Computed values

Task: estimate the RS-DDH result for Pb incorporated on the Mo sublattice in scheelite-type MoBaO$_4$ in I4$_1$/a, tetragonal (on 1 of 4 sublattice sites) (remark: doubtful).
Answer: computed widest gap in the density of states around E$_F$ 3.937 eV
In experiments on undoped MoBaO4 (I41/a), the band gap is 4.43 eV (Urbach fit of absorption edge).